DFT results

| Formula | Space group | System | Functional | Remark | Result | experimental value |
|---|---|---|---|---|---|---|
| triclinic Cs2H2Hg3OI8 | P1 | Zn_Hg (4-fold site), on 1 of 6 sublattice sites | DFT-HSE06 | - | computed largest energy gap near the Fermi level 2.836 eV; computed E_LUMO − E_HOMO 2.836 eV | - |
| orthorhombic ordered Ga0.5Al0.5Sb | C222 | Va_Al^0 (site 1 of 2), 24 atoms per supercell | DFT-HSE06 | - | computed largest energy gap near the Fermi level 0.820 eV; computed E_LUMO − E_HOMO 0.000 eV | - |
| rhombohedral NaRhSe2 | R3m | - | HSEsol | - | computed largest energy gap near the Fermi level 1.431 eV; computed E_LUMO − E_HOMO 1.431 eV | - |
| Pb2SnSTe2 | P3m1 | - | DFT-HSE06 | - | computed largest energy gap near the Fermi level 0.692 eV; computed E_LUMO − E_HOMO 0.692 eV | - |
| Ca2LaTaO6 | Pc | - | RS-DDH | - | computed largest energy gap near the Fermi level 6.467 eV; computed E_LUMO − E_HOMO 6.467 eV | - |
| orthorhombic Al2SnO5 | Cmcm | Sb_Sn, on 1 of 6 sublattice sites | r²SCAN+rVV10 | - | computed largest energy gap near the Fermi level 2.841 eV; computed E_LUMO − E_HOMO 0.190 eV | - |
| ramsdellite TiO2 | Pnma | Lu substituting for Ti, 1 in 8 | r²SCAN+D3(BJ)-ATM | doubtful | computed largest energy gap near the Fermi level 1.970 eV | undoped TiO2 (phase not stated): band gap 3.0 eV (298 K) |
| monoclinic ZrVO4 | P2/c | - | DFT-HSE06 | doubtful | computed largest energy gap near the Fermi level 2.366 eV | - |
| trigonal La2PbCl2 | P-3m1 | - | HSE12 | - | computed largest energy gap near the Fermi level 0.844 eV; computed E_LUMO − E_HOMO 0.844 eV | - |
| trigonal InGa2As3 | P31m | - | DFT-r2SCAN | - | computed largest energy gap near the Fermi level 0.369 eV; computed E_LUMO − E_HOMO 0.369 eV | - |
| tetragonal manganese selenide (MnSe) | I-4m2 | - | DFT-r2SCAN | - | computed largest energy gap near the Fermi level 2.252 eV; computed E_LUMO − E_HOMO 2.252 eV | MnSe (NaCl type, Fm-3m): band gap 2.5 eV |
| rhombohedral lanthanum aluminate | R-3c | P_Al, P doping level: 12.5% | EV93 | - | computed largest energy gap near the Fermi level 2.145 eV; computed E_LUMO − E_HOMO 2.145 eV | undoped LaAlO3 (R-3c): band gap 5.6 eV (single crystal, optical measurement) |
| KMgAgS2 | P2/c | neutral S vacancy, 40-atom cell | DFT-HSE06 | - | computed largest energy gap near the Fermi level 2.375 eV; computed E_LUMO − E_HOMO 2.375 eV | - |
| InAsS3 | - | P_As in a sheet, on 1 of 4 sublattice sites | DFT-HSE06 | - | computed largest energy gap near the Fermi level 1.400 eV; computed E_LUMO − E_HOMO 1.400 eV | - |
| orthorhombic Bi4Se3O4 | Amm2 | - | HISS | - | computed largest energy gap near the Fermi level 1.573 eV; computed E_LUMO − E_HOMO 1.573 eV | - |
| GeBiSbTe4 | P2 | - | HISS | doubtful | computed largest energy gap near the Fermi level 0.435 eV; computed E_LUMO − E_HOMO 0.435 eV | GeBiSbTe4 (trigonal, R-3m): band gap 0.2 eV |
| K2NiPbN6O12 | Fm-3 | neutral N vacancy, 44-atom cell | DFT-PBEsol | doubtful | computed largest energy gap near the Fermi level 0.651 eV | - |
| LaCu2BiO2Se2 | P4mm | Sb substituting for Bi, 1 in 4 | r²SCAN+SOC | - | computed largest energy gap near the Fermi level 0.227 eV; computed E_LUMO − E_HOMO 0.227 eV | - |
| trigonal Mo2SSe2Te | P3m1 | I_Te, on 1 of 4 sublattice sites | DFT-r2SCAN | - | computed largest energy gap near the Fermi level 0.634 eV; computed E_LUMO − E_HOMO 0.000 eV | - |
| monoclinic Tl2ZrS3 | P21/m | - | DFT (LDA) | - | computed largest energy gap near the Fermi level 0.691 eV; computed E_LUMO − E_HOMO 0.691 eV | - |
| trigonal W2MoS5Te | P3m1 | - | SCAN+rVV10 | - | computed largest energy gap near the Fermi level 0.345 eV; computed E_LUMO − E_HOMO 0.345 eV | - |
| VMoF6 | R-3 | neutral Mo vacancy, 32-atom cell | DFT-HSE06 | - | computed largest energy gap near the Fermi level 2.032 eV; computed E_LUMO − E_HOMO 2.032 eV; M_tot per cell 14 μ_B; largest atomic spin magnetic moment 1.990 μ_B | - |
| MgCdSeTe | Cc | neutral Cd vacancy, 32-atom cell | DFT-PBEsol | - | computed largest energy gap near the Fermi level 1.119 eV; computed E_LUMO − E_HOMO 1.119 eV | - |
| orthorhombic ordered Cd0.5Zn0.5S | Pmm2 | Va_Cd^0 (site 2 of 2), 24 atoms per supercell | DD-r²SCANH | doubtful: the moment doesn't fit the electron count, so bands are partly filled on this k-mesh | computed largest energy gap near the Fermi level 2.047 eV; computed E_LUMO − E_HOMO 0.000 eV; M_tot per cell 1.499 μ_B; largest atomic spin magnetic moment 0.441 μ_B | - |